Q: What does vdW-DF-C09 give for Pd3Cd2 (space group I4/mmm, no. 139) (remark: doubtful: it includes the strain energy of another functional's geometry)?
A: The formation energy from the elements is -0.35 eV atom⁻¹.

Q: What does r²SCAN give for Ba2Ag (space group Amm2, no. 38)?
A: The calculated band-gap energy is 0.00 eV.

Task: estimate the HSE12 result for VWRhAg (space group Pmmm, no. 47).
Answer: calculated band-gap energy 0.00 eV

Q: What does CHGNet 0.3.0 (machine-learned potential) give for B2 MnRh (+2.4% (110) biaxial strain, out-of-plane dimension fixed)?
A: The lowest zone-center optical phonon frequency (negative if imaginary) is 83.74 1/cm.

Task: estimate the HSE06+D3(BJ) result for TiSnPtTe6 (space group P3m1) (remark: without LO-TO splitting).
Answer: maximum zone-center phonon frequency (no LO-TO splitting) 274 1/cm

Task: estimate the optB88-vdW result for PdPtTe2 (space group C2/m).
Answer: mean atomic volume 23.1 Å^3/atom

Q: What does GGA-PBEsol give for In2NbVO8 (space group P2, no. 3)?
A: The Debye temperature from elastic wave velocities is 452.5 K.

Q: What does SevenNet-l3i5 (machine-learned potential) give for MnCdZnO3 (space group P-3m1, no. 164) (lattice fixed to that of MgCdZnO3) (remark: without LO-TO splitting)?
A: The maximum zone-center phonon frequency (no LO-TO splitting) is 482 1/cm.

Q: What does TASK give for Mg2PbHgTe4 (space group P3m1, no. 156) (remark: doubtful)?
A: The hole conductivity effective mass (directional harmonic mean) is 0.950 m₀.

Task: estimate the r²SCAN result for Hf4TaW3Si4 (space group I-42m) (-2.25% biaxial strain in the (001) plane, other dimensions held) (remark: without LO-TO splitting).
Answer: maximum zone-center phonon frequency (no LO-TO splitting) 398 1/cm

Task: estimate the r²SCAN result for AlBN2 (space group P-4m2, no. 115) (+1.5% (110) biaxial strain, out-of-plane dimension fixed).
Answer: E(ε) − E(0) 6.787 meV/atom and avg. in-plane stress (+ = tension) 9.263 GPa

In experiments on SiBr4 (P21/c) at ambient pressure, the volume is 33.91 Å³/atom (147 K, diffraction).
Q: What does PET-OMAD-S+D3(BJ) (machine-learned potential) give for tetrabromosilane (space group I-42m, no. 121) (pressure: 4 GPa)?
A: The mean atomic volume is 24.7 Å^3/atom.

Q: What does r²SCAN give for LaWO4 (space group Cmmm, no. 65)?
A: The B0 is 174 GPa.

Task: estimate the HLE16 result for SrCaZnTeO6 (space group Cm, no. 8) (remark: doubtful).
Answer: hole conductivity effective mass (directional harmonic mean) 2.317 m₀

Q: What does r²SCAN give for MnCo2Pd (space group P4mm) (at 3 GPa)?
A: The magnetic moment per atom is 1.97 μ_B/atom.

Q: What does MACE-MPA-0+D3(BJ) (machine-learned potential) give for Zr2TiS3H3I3 (space group Cm, no. 8)?
A: The VRH shear modulus G is 24.29 GPa, the E_VRH is 61.76 GPa and the ν_VRH is 0.272.

Q: What does HSE give for TaZnGaSi (space group I-4m2)?
A: The calculated band-gap energy is 0.00 eV.

Task: estimate the HISS+SOC result for TaPd2Al (space group P4/mmm) (-1% biaxial strain in the (001) plane).
Answer: mean atomic volume 14.9 Å^3/atom

Task: estimate the PET-OMAD-S (machine-learned potential) result for CdPb4S5 (space group Immm).
Answer: lowest zone-center optical phonon frequency (negative if imaginary) -36.72 1/cm

Task: estimate the r²SCAN result for In4GeSb2S (space group I-42m, no. 121) (remark: without LO-TO splitting).
Answer: maximum zone-center phonon frequency (no LO-TO splitting) 216 1/cm

In experiments on CaHfO3 (Pnma), the formation enthalpy is -425.1 kcal/mol (298 K).
Q: What does GGA-PBEsol give for calcium hafnium oxide (space group R-3, no. 148)?
A: The formation energy from the elements is -3.40 eV atom⁻¹.

Q: What does HSE give for TiNbRu2 (space group P4/mmm, no. 123)?
A: The Debye temperature from elastic wave velocities is 456.6 K.

Task: estimate the evGW0@PBEsol result for Al4TeSeS2 (space group R3m, no. 160) (pressure: 2 GPa).
Answer: calculated Eg^dir 2.197 eV

Q: What does r²SCAN give for ordered PtSe0.75S0.25 (space group I-42m, no. 121) (remark: doubtful: the cell and its end members may not have kept one structure)?
A: The mixing enthalpy with respect to P42/mmc PtS and P42/mmc PtSe is 14.72 meV/atom.

Q: What does revPBE0 give for SnGeTiO6 (space group P312, no. 149)?
A: The stiffness matrix element C33 is 307.6 GPa, the stiffness matrix element C44 is 121.7 GPa, the ν_VRH is 0.281, the polycrystalline longitudinal elastic wave velocity vl is 7.992 km s⁻¹, the speed of sound (shear waves, polycrystal) is 4.413 km s⁻¹ and the Debye temperature from elastic wave velocities is 668.4 K.

In the lab, SiC (3C (zinc blende), F-43m) shows a highest zone-centre phonon of 797.5 cm⁻¹ (292 K, FTIR reflectance).
Q: What does r²SCAN give for carborundum (space group P42/mnm, no. 136) (remark: without LO-TO splitting)?
A: The maximum zone-center phonon frequency (no LO-TO splitting) is 927 1/cm.

Task: estimate the r²SCAN+D4+SOC result for disilver trioxide (space group Fdd2, no. 43) (+1.5% [001] uniaxial strain).
Answer: E(ε) − E(0) 0.324 meV/atom and longitudinal stress in uniaxial tension (+) or compression (−) 0.577 GPa

Task: estimate the r²SCAN result for AgGa3As2Te2 (space group P-4m2, no. 115) (remark: doubtful: the gap is so narrow that the bands may be inverted).
Answer: hole conductivity effective mass (directional harmonic mean) 0.094 m₀

Q: What does HSE give for Cd6S2SeTe3 (space group P3m1, no. 156)?
A: The calculated Eg^dir is 0.863 eV.

Task: estimate the HSE result for Pt9Cd2In (space group P-3m1, no. 164).
Answer: mean atomic volume 16.0 Å^3/atom

Task: estimate the vdW-DF-cx result for Ga2BAlN3As (space group Pm, no. 6) (remark: doubtful: it includes the strain energy of another functional's geometry).
Answer: mixing enthalpy with respect to Pm Ga3AlN3As and Pm B3AlN3As -98.44 meV/atom

Task: estimate the optB88-vdW result for Ir2Mg3 (space group P-3m1, no. 164).
Answer: calculated band-gap energy 0.00 eV